Benchmark for Tl2UO2(TeO3)2 (P21/c)

### Volume
| source | value | notes |
|---|---|---|
| r²SCAN+rVV10 | 17.65 Å³/atom | calculated |
| measured | 18.07 Å³/atom | 193 K, diffraction |